First-principles data

compound & space group & case & lab value & method & remark & volume per atom [Å3/atom] \\
\hline
Al5Mo & No. 150 & - & volume = 15.45 Å³/atom (diffraction) & DFT (PBEsol) & - & 15.2 \\
Cu2Co2Al7 & C2/m & - & - & EAM (force field) & doubtful: it relaxed to a cell whose proportions differ from the given one's by over 8% & 15.2 \\
ZrICl & P1 & P1 order & - & rVV10 & - & 28.6 \\
O & C2/m & at 6 GPa & - & PBEsol+D3(BJ) & - & 9.3 \\
GaIn5N3Sb3 & No. 156 & - & - & DFT (PBEsol) & - & 20.9 \\
Co2HfSi2 & No. 139 & - & - & WC & - & 13.1 \\
Ti3WAl2 & P4/mmm & - & - & DFT-LDA & - & 15.3 \\
Ag3AsSe4 & P-43m & - & - & SG4 & - & 25.3 \\
h-BN & P63/mmc & -3.6% uniaxial strain along [1-100] & unstrained BN (P63/mmc): volume = 9.04 Å³/atom (diffraction) & r2SCAN+rVV10 & - & 8.6 \\
CdO7SnZn5 & No. 160 & - & - & DFT (PBEsol) & - & 13.1 \\
ordered CdSnSe0.5S1.5 & No. 139 & - & - & DFT (PBEsol) & - & 22.3 \\
RbLiCuAs & P21/m & - & - & DFT (PBEsol) & - & 25.1 \\